Calculated properties

orthorhombic ordered InP<sub>0.5</sub>As<sub>0.5</sub> [Ama2] | DFT-PBEsol | average volume per atom 26.8 Å^3/atom
monoclinic ordered Sr<sub>0.5</sub>Ca<sub>0.5</sub>Cd<sub>2</sub>As<sub>2</sub> [C2/m] | PET-OMAD-S (machine-learned potential) | heat of formation -0.61 eV atom⁻¹
L12 TiPt<sub>3</sub> | optB88-vdW (remark: doubtful) | density of states within about 0.2 eV of the Fermi energy 0.467 states/eV per atom | average Fermi velocity 2.309 10⁵ m/s
cubic CsPbCl<sub>3</sub> | DFT-PBE | theoretical band gap 2.21 eV
cubic Fe [Im-3m] | DFT-r2SCAN | net magnetic moment μ 2.65 μB/atom [expt.: saturation moment per atom 2.22 μB (magnetization)]
orthorhombic Hf1 O4 Sn1 [Cmmm], (001) plane strained biaxially by -1.5% | PET-OMat-S (machine-learned potential) | strain-induced change in total energy 5.826 meV per atom | mean in-plane stress (negative in compression) -4.973 GPa
tetragonal Cr1 Cu1 N2 Rb1 [P-4m2] | DFT-r2SCAN | net magnetic moment μ 0.40 μB/atom
tetragonal ordered TiVGe<sub>0.5</sub>Si<sub>0.5</sub> [P4mm] | DFT-PBE | density ρ 5.558 g cm⁻³ | average nearest-neighbor distance 2.565 Å | lattice constant a 3.564 Å | lattice parameter c 7.017 Å | average first-shell bond length around the Ti site 2.838 Å
orthorhombic Sn2 V1 [Fddd] | DFT-PBEsol | density of states within about 0.4 eV of the Fermi energy 0.692 states/eV per atom
trigonal Ge1 Se2 [P-3m1] | DFT (LDA) | stiffness matrix element C13 36.23 GPa | stiffness matrix element C33 30.39 GPa | stiffness matrix element C44 11.07 GPa | VRH Poisson's ratio 0.323
hexagonal Al3 C6 Zr4 [P6<sub>3</sub>/mmc] | DFT-PBE | density of states within about 0.4 eV of the Fermi energy 0.095 states/eV per atom
cerussite (PbCO<sub>3</sub>), (001) plane strained biaxially by +2% | DFT-PBE | strain-induced change in total energy 1.710 meV per atom | mean in-plane stress (negative in compression) 1.108 GPa
orthorhombic N3 Sc2 Y1 [Cmcm] | DFT-PBE | average volume per atom 14.8 Å^3/atom
trigonal Al3 Au1 Co1 [P3m1] | DFT-PBE | density of states within about 0.2 eV of the Fermi energy 0.230 states/eV per atom
orthorhombic Ba2 Ca1 Nb3 O9 [Cmmm], +2% uniaxial deformation along [100] | DFT-PBEsol | density of states within about 0.4 eV of the Fermi energy 0.239 states/eV per atom | strain-induced change in total energy 3.375 meV per atom | uniaxial stress σ (positive in tension) 4.116 GPa
epsilon-TiH<sub>2</sub> [I4/mmm] | DFT-PBEsol (remark: doubtful) | average Fermi velocity 2.404 10⁵ m/s
cubic Au1 Li1 Mg1 Sn1 [F-43m] | r²SCAN+rVV10 (remark: doubtful: it includes the strain energy of another functional's geometry) | heat of formation -0.44 eV atom⁻¹
trigonal Li1 O2 P1 [P3m1] | SevenNet-0+D3(BJ) (machine-learned potential) (remark: without LO-TO splitting) | highest-frequency Γ mode without LO–TO splitting 1021 cm-1
NiCo2O4 [Fd-3m] | DFT-r2SCAN | average volume per atom 9.2 Å^3/atom
Cs2GeSnBr2Cl4 [I4/mmm] | PET-MAD-S 1.6 (machine-learned potential) | heat of formation -1.52 eV atom⁻¹
rhombohedral C2 N3 Zr5 [R-3m] | DFT-PBEsol (remark: doubtful: it includes the strain energy of another functional's geometry) | heat of formation -1.63 eV atom⁻¹
trigonal ordered Si<sub>0.5</sub>Ge<sub>0.5</sub> [P3m1], -1% uniaxial deformation along [0001] | DFT-PBEsol | average volume per atom 21.3 Å^3/atom
orthorhombic F4 Zr1 [Ccce], at 6 gigapascals | GLLB-SC (remark: doubtful) | average electron effective mass 5.21 mₑ
alpha-Si<sub>3</sub>N<sub>4</sub> | RPBE | average electron effective mass 0.70 mₑ [expt.: Si3N4 (amorphous): electron mass 0.5 m_e (film, approximate value)]